D022 Pt3V (I4/mmm), -0.75% biaxial strain in the (100) plane by MEAM (force field) => atomic volume 14 Å³ per atom; vs observed: unstrained Pt3V (I4/mmm): volume = 14.36 Å³/atom (diffraction)